First-principles data

Formula & Symmetry & Functional & Bulk modulus K [GPa] & expt. \\
\hline
C15 ZrMo$_{2}$ & Fd$\bar{3}$m & optB86b-vdW & 198 & bulk modulus 200.4 GPa (longitudinal and transverse sound velocities) \\